compound, symmetry, case, theory, formation energy [eV/atom], lab value
NTi2Zn MAX phase, -, -, r2SCAN+rVV10, -1.18, -
CaGdZn4, "Imm2, No. 44", -, r²SCAN, -0.36, -
Br3CdCs, "P63/mmc, No. 194", -, r2SCAN+rVV10, -1.50, "formation enthalpy = -743 kJ/mol (powder, 298.1 K, solution calorimetry)"
BaCuS3, P21/c, -, r2SCANh, -1.05, -
As32Mg8PbSi16Zn7, "I-4, No. 82", spin-paired calculation, r2SCANh, -0.33, -
FeTe2, "Pa-3, No. 205", -, r²SCAN, -0.04, "FeTe2 (Pnnm): formation enthalpy = -17.2 kcal/mol, or -0.249 eV/atom (298 K)"
BaGaGe, "P63/mmc, No. 194", -, r²SCAN, -0.65, -
HoRuGa3, Pm-3m, -, r2SCAN+rVV10, -0.66, -
Ni15Sb4Ta, "P4/mmm, No. 123", -, r²SCAN, -0.13, -
Hf3SiO8, C2, no spin, r2SCAN+rVV10, -3.64, -
Ba3NiO9Ta2, "P-3m1, No. 164", -, r2SCAN+U, -3.14, -
Hg2Ge2As3P, C2, -, r2SCAN+rVV10, 0.01, -